## NaAuH2O2 (Pm), at 4 GPa
SCAN results
DOS within ~0.2 eV of EF: 0.112 states/eV per atom

## rock-salt silver bromide (Fm-3m)
GFN1-xTB (tight binding) results
V/N: 25 Å3/atom
experimental value: volume = 24.04 Å³/atom (diffraction)

## CdPb4Se5 (I-4m2)
PW91 results
calculated energy band gap: 0.8 eV

## B2AlAsSb2 (P3m1)
MACE-MPA-0 (machine-learned potential) results
ΔEf: 0.1 eV/atom

## TaWMo2Se8 (Pmm2)
GFN1-xTB (tight binding) results
DOS within ~0.4 eV of EF: 0.304 states/eV per atom

## HfZrS4 (P21/c)
DFT (PBEsol) results
energy relative to the P-4m2 phase: -99.82 meV/atom

## ZnCdSeTe (Pmm2), +1% uniaxial strain along [010]
PBE+D4 results
mh* (harmonic average over directions): 0.159 mₑ
E_strained − E_unstrained: 0.431 meV/atom
uniaxial stress (tension positive): 0.513 GPa

## NbZr3C2Ge2 (Cmm2)
SevenNet-0 (machine-learned potential) results
lowest ω_opt(Γ) (< 0 if imaginary): -50.31 cm-1

## AsVSe4 (P-6m2)
optB88-vdW results
remark: doubtful: it includes the strain energy of another functional's geometry
ΔEf: -0.2 eV/atom

## GaAlSb2 (Pmn21)
DFT (PBE) results
electron effective mass: 0.03 mₑ

## In4AlP3As2 (R3m)
PET-OMat-S (machine-learned potential) results
G_Hill: 30.17 GPa
Hill-averaged Young's modulus: 76.95 GPa
elastic stiffness constant C11: 102.1 GPa
elastic stiffness constant C12: 37.05 GPa
elastic stiffness constant C13: 30.45 GPa
elastic stiffness constant C33: 113.5 GPa

## Ba2TiRuO6 (P4/mmm)
DFT (PBE) results
lattice parameter along the a axis: 4.019 Å
lattice parameter c: 8.118 Å
mass per unit volume: 6.581 g/cm^3
mean nearest-neighbour (NN) spacing: 2.172 Å
minimum first-shell coordination distance d_min of Ti: 1.996 Å
longest center-to-vertex distance in the Ti coordination polyhedron: 2.009 Å

## KNaFe4As4 (Cmmm), spins ferromagnetic
DFT (PBE) results
V/N: 19 Å3/atom

## SnSiO4 (C2/m)
PW91 results
electron effective mass: 0.57 mₑ

## InAl2P3 (R3)
DFT (PBEsol) results
remark: doubtful: it includes the strain energy of another functional's geometry
ΔEf: -0.4 eV/atom

## CoGe2 (cobalt digermanide) (Cmce)
DFT (PBEsol) results
longest center-to-vertex distance in the Co coordination polyhedron: 2.510 Å

## OsSb2 (Pnnm), -2% uniaxial strain along [100]
r2SCAN meta-GGA results
remark: without LO-TO splitting
highest-frequency Γ mode without LO–TO splitting: 237 cm-1

## InGaSb2 (P3m1)
DFT (PBEsol) results
ΔEf: -0.1 eV/atom

## TiVO4 (Pc)
DFT (PBEsol) results
remark: doubtful: the average over energy may be far from the value at the Fermi level itself, and can even change the other way
DOS within ~0.4 eV of EF: 0.381 states/eV per atom

## Cd3MnTe4 (Pmm2), +3% biaxial strain in the (001) plane
DFT-LDA results
electron effective mass: 0.10 mₑ

## paratellurite (tellurium dioxide)
DFT (PBE) results
lattice parameter along the a axis: 4.976 Å
lattice parameter c: 7.628 Å
mass per unit volume: 5.612 g/cm^3
mean nearest-neighbour (NN) spacing: 1.912 Å
experimental value: a = 4.812, c = 7.616 Å (diffraction), density = 5.9 g/cm³

## LuIn3 (Pm-3m), on the lattice of LaIn3
PET-OMAD-S (machine-learned potential) results
lowest ω_opt(Γ) (< 0 if imaginary): 66.34 cm-1

## Sr2ZrSnO6 (P4/mmm)
SCAN results
remark: doubtful: it includes the strain energy of another functional's geometry
ΔEf: -3.1 eV/atom

## Ni4CuSn5 (P4/m)
TPSS results
ΔEf: 0.0 eV/atom